DFT (r2SCAN) gives Os2SbAsTe2 (P21) a ρ of 10.77 g/cm³, a formation energy ΔEcp relative to the most competing phases of 38 meV/atom and a cohesive energy per atom of 4.53 eV atom⁻¹.
DFT (r2SCAN) predicts that La₂Hf₅O₁₃ (P1, No. 1) has a volume per atom of 12.5 Å³ per atom.
r²SCAN+U predicts that Li2NiMn2TiO8 (C2/m) has a magnetic moment of 0.00 μB/atom.
DFT (r2SCAN) predicts that Ca₂Mn₃O₈ (C2/m, No. 12) has an incompressibility of 147 GPa. Measurements on it find a bulk modulus of 130 GPa (monoclinic layered, 120 K, high-pressure neutron powder diffraction).
DFT (r2SCAN) gives Li₄IrGa₂ (R3̄m, No. 166) a formation enthalpy of -0.38 eV atom⁻¹.
hybrid DFT (HSE06) gives Ca₂La₂InI₅ (C2/m, No. 12) a calculated bandgap of 0.00 eV.
r²SCAN+rVV10 gives K₃Lu₃Pt₂S₁₀ (Cm, No. 8) a volume per atom of 25.0 Å³ per atom.
DFT (r2SCAN) predicts that YGaWO6 (P312) has a ρ of 6.65 g/cm³, a formation energy ΔEcp relative to the most competing phases of 56 meV/atom and a cohesive energy per atom of 6.26 eV atom⁻¹.
r²SCAN+U predicts that AlCrO₃ (P2₁/m, No. 11) has a ρ of 3.97 g/cm³.
r²SCAN+U predicts that LiInMo3O8 (P3m1) has a calculated bandgap of 2.22 eV.
r²SCAN+U predicts that CoCrO(PO₄) (C2/c, No. 15) has an energy advantage of parallel spin alignment over the best alternative arrangement of -17 meV per magnetic atom.
DFT (r2SCAN) predicts that Li₂Mg₂GeO₅ (P2₁, No. 4) has a formation enthalpy of -2.44 eV atom⁻¹.
DFT (r2SCAN) predicts that UNiGe (Imm2, No. 44) has a magnetic moment of 0.00 μB/atom.
r²SCAN+U fit to orders, Monte Carlo predicts that KAgNi2F6 (Fm-3m) has a Néel temperature from energy mapping of 207 K.
DFT (PBE) predicts that LuSc3O6 (C2/c) has a formation energy ΔEcp relative to the most competing phases of 81 meV/atom.
DFT (r2SCAN) gives GdNi₉Si₄ (I4/mcm, No. 140) (remark: the magnetic order is undecided) a maximum atomic magnetic moment μ_max of 7.07 μB, a magnetic polarization J of 0.50 T and an unsigned degree of spin polarisation at EF of 2 %.
DFT (r2SCAN) predicts that Co₅Fe₄Ge₃O₁₆ (C2, No. 5) has a magnetic moment of 0.96 μB/atom.
r²SCAN+rVV10 predicts that SOCl₂ (P1̄, No. 2) has a formation enthalpy of -0.70 eV atom⁻¹.
DFT (r2SCAN) predicts that Heusler Co2TiAl (Fm-3m) has a calculated bandgap of 0.00 eV.
DFT (r2SCAN) gives LaIrSbO (P4/nmm, No. 129) a volume per atom of 20.1 Å³ per atom.
r²SCAN+rVV10 gives Li₄AgBiS₄ (R3̄m, No. 166) a ρ of 4.25 g/cm³, a formation energy ΔEcp relative to the most competing phases of 57 meV/atom and a cohesive energy per atom of 3.44 eV atom⁻¹.
DFT (r2SCAN) gives LiFeCr₂O₈ (P4̄, No. 81) a calculated bandgap of 2.35 eV.
DFT (r2SCAN) predicts that Dy₄Se₇ (P4̄m2, No. 115) (remark: 4f moments left out) has a magnetic moment of 0.00 μB/atom.
r²SCANh gives tetragonal perovskite SrHfO₃ a volume per atom of 13.6 Å³ per atom.
DFT (r2SCAN) gives BaGeO3 (P212121) a calculated min. direct gap of 4.47 eV.
DFT (r2SCAN) predicts that antiperovskite Co₃CuN has a formation enthalpy of 0.05 eV atom⁻¹.
DD-r²SCANH with spin-orbit coupling gives WMo₂Se₆ (P6̄2m, No. 189) a DD-r²SCANH Eg(min. direct) − Eg(fundamental) of 0.01 eV.
DFT (r2SCAN) gives Li₇Pt₂ (P3̄m1, No. 164) a magnetic moment of 0.00 μB/atom.
a learned potential, on a structure that the potential relaxed and DFT didn't gives Li₃BO₃ (Cc, No. 9) a volume of the MLFF-optimized structure without DFT optimization of 8.35 Å³ per atom, a MLIP formation energy (MLIP-relaxed structure, no DFT relaxation) of -2.457 eV atom⁻¹ and a MLIP energy above competing phases (MLIP-relaxed structure, no DFT relaxation) of 82 meV/atom. Experiment gives Li3BO3 (P21/c) a volume of 8.74 Å³/atom (diffraction).
PBE force theorem predicts that Mn₄F₁₅ (C2, No. 5) (transition: Curie) has a Weiss constant θ from force-theorem Jij of 162 K.
DFT (r2SCAN) predicts that CaSn₃ (Pm3̄m, No. 221) has a ρ of 6.18 g/cm³, a formation energy ΔEcp relative to the most competing phases of 53 meV/atom, a cohesive energy per atom of 3.32 eV atom⁻¹ and a N(EF) of 0.24 per eV per atom. In experiments on it, the density is 6.01 g/cm³ (273 K).
DFT (r2SCAN) predicts that Li₄NpO₅ (I4/m, No. 87) has a magnetic moment of 0.00 μB/atom.